DFT results

We ran r2SCAN meta-GGA on BeHg₄Se₅ (I-4, tetragonal) (-1.6% (100) biaxial strain) and found that its average volume per atom is 26.2 Å³ per atom. When Al4Se4TeS (Pmm2) is calculated with CHGNet 0.3.0 (machine-learned potential), the average volume per atom is 28.1 Å³ per atom. When Mg₆GeO₈ (Fm-3m, cubic) (+1.6% (001) biaxial strain) is calculated with r²SCAN+rVV10 (remark: doubtful), the hole effective mass m_h* harmonically averaged over directions is 1.302 mₑ. We ran SOGGA on LiGaS₂ (Amm2, orthorhombic) and found that its energy relative to the I-42d ordering is 130.3 meV atom⁻¹. When TaS₃ (P2₁/m, monoclinic) is calculated with HSE06+D3(BJ) (remark: doubtful), the N(E) within ~0.4 eV of E_F is 0.193 states/eV per atom. We ran r²SCAN+rVV10 on Ca2MnI6 (P-31m) and found that its average volume per atom is 38.3 Å³ per atom. We ran r²SCAN+rVV10 on La₂PtNi₃ (R-3m, rhombohedral) and found that its formation enthalpy is -0.52 eV/atom. We ran SevenNet-0 (machine-learned potential) on In₆AlPSb₆ (Imm2, orthorhombic) and found that its incompressibility is 40 GPa. We ran r2SCAN meta-GGA on Pt2Si (P63/mmc) and found that its density is 15.45 g cm⁻³, its average nearest-neighbour interatomic distance is 2.494 Å, its lattice parameter a is 4.036 Å, its c lattice constant is 6.375 Å and its mean first-shell distance at the Pt site is 2.822 Å. Experiment gives Pt2Si (I4/mmm) a density of 16.268 g/cm³ (X-ray). When CuO (Fm-3m) is calculated with r2SCAN meta-GGA, the N(E) within ~0.2 eV of E_F is 0.723 states/eV per atom, the Fermi-surface average of v_F is 4.687 10⁵ m/s, the polycrystalline shear modulus in the Voigt-Reuss-Hill approximation is 41.29 GPa, the Hill-averaged Young's modulus is 116.1 GPa, the elastic constant C11 is 238.2 GPa and the elastic constant C12 is 187.9 GPa. Experimentally, CuO (C2/c) has a shear modulus of 47 GPa (polycrystal, measured elastic data extrapolated to full density) and a Young's modulus of 125 GPa (polycrystal, measured elastic data extrapolated to full density). When WCl₆ (R-3, rhombohedral) (P = 4.5 GPa) is calculated with vdW-DF-C09 (remark: doubtful), the average electron effective mass is 0.87 mₑ. When Sc₂Ru₃Co (R-3m, rhombohedral) (uniaxial [0001] strain of +2%) is calculated with WC, the magnetic moment per atom is 0.07 μB/atom. When Re₂MoTe₆ (C2/m, monoclinic) (P = 2 GPa) is calculated with rev-vdW-DF2, the average volume per atom is 23.7 Å³ per atom. We ran r2SCAN meta-GGA on CrAg₅P (P4/mmm, tetragonal) (remark: not the ground state; doubtful: it includes the strain energy of another functional's geometry) and found that its formation enthalpy is 0.22 eV/atom. When WIn₂OF₅ (I4mm, tetragonal) (P = 12 GPa) is calculated with r2SCAN meta-GGA, the volumetric change is -25.85 %. We ran r2SCAN meta-GGA on MoRu₂Zn (Fm-3m, cubic) and found that its incompressibility is 264 GPa. We ran PET-OMat-S (machine-learned potential) on LuAuPd₄ (F-43m, cubic) and found that its polycrystalline shear modulus in the Voigt-Reuss-Hill approximation is 49.16 GPa, its Hill-averaged Young's modulus is 131.7 GPa, its elastic constant C11 is 190.2 GPa, its elastic constant C12 is 109.9 GPa, its elastic constant C44 is 56.29 GPa and its polycrystalline Poisson's ratio ν (Hill average) is 0.339. We ran r2SCAN meta-GGA on BaYMn₄P₄ (P4/mmm, tetragonal) (P = 3 GPa) and found that its N(E) within ~0.2 eV of E_F is 0.377 states/eV per atom, its spin polarization P close to the Fermi level is -8.97 % and its maximum spin magnetic moment on a single atom is 2.048 μB. We ran TPSS on TiNbZn₄ (F-43m, cubic) and found that its N(E) within ~0.2 eV of E_F is 1.115 states/eV per atom. When BaMnCO3F2 (P63/m) (spins ferromagnetic) is calculated with DFT-LDA (remark: doubtful: it includes the strain energy of another functional's geometry), the formation enthalpy is -2.60 eV/atom. We ran BLYP on Mn₆FeGaO₂ (Fm-3m, cubic) and found that its N(E) within ~0.2 eV of E_F is 0.569 states/eV per atom, its spin polarization P close to the Fermi level is 0.43 % and its maximum spin magnetic moment on a single atom is 3.164 μB. When PtN₂O₂ (R-3m, rhombohedral) is calculated with TASK, the calculated energy band gap is 2.14 eV. We ran TM on Sr2WTiO6 (C2/m) and found that its N(E) within ~0.2 eV of E_F is 0.293 states/eV per atom. We ran rSCAN on TiSnPtS₆ (P3m1, trigonal) (+1.6% (0001) biaxial strain) and found that its calculated energy band gap is 0.41 eV. We ran DFT-LDA on Ti₂Nb₃Cu₅ (P4/mmm, tetragonal) and found that its N(E) within ~0.2 eV of E_F is 1.009 states/eV per atom. When AgCuCdSiTe₄ (I-4, tetragonal) (+0.8% (001) biaxial strain) is calculated with DFT (PBEsol), the strain energy is 0.439 meV atom⁻¹ and the ⟨σ_∥⟩ (tension positive) is 0.406 GPa. We ran r2SCAN meta-GGA on In₂Al₅As₆P (R3m, rhombohedral) and found that its average electron effective mass is 0.34 mₑ. We ran HSE06 hybrid DFT on CuAl₂PSe₂ (I-4m2, tetragonal) and found that its density is 3.967 g cm⁻³, its average nearest-neighbour interatomic distance is 2.394 Å, its lattice parameter a is 3.895 Å, its c lattice constant is 16.91 Å and its average of the 4 shortest interatomic distances from the Se site is 2.421 Å. When Co₄Ni₄N (I4/mmm, tetragonal) is calculated with PBEsol+SOC, the magnetic moment per atom is 0.81 μB/atom. We ran SevenNet-l3i5 (machine-learned potential) on Mn₂O₃ (R-3, rhombohedral) (-3% (0001) biaxial strain, out-of-plane dimension fixed) (remark: doubtful) and found that its strain energy is 24.55 meV atom⁻¹ and its ⟨σ_∥⟩ (tension positive) is -14.23 GPa. We ran HSEsol on infinite-layer LaNiO₂ and found that its N(E) within ~0.2 eV of E_F is 0.074 states/eV per atom, its spin polarization P close to the Fermi level is 75.18 % and its maximum spin magnetic moment on a single atom is 0.987 μB. We ran r²SCAN+rVV10 on NiN4H6O4 (C2/m) (at 2 GPa) (remark: doubtful) and found that its average electron effective mass is 1.69 mₑ.